compound; space group; method; result; measured
vacancy-ordered double perovskite Rb2PtCl6; Fm-3m; HSE; calculated smallest direct gap 3.258 eV; -
antifluorite sodium oxide; -; PET-MAD-S 1.6 (machine-learned potential); average volume per atom 13.8 Å³ per atom; volume = 14.25 Å³/atom (diffraction)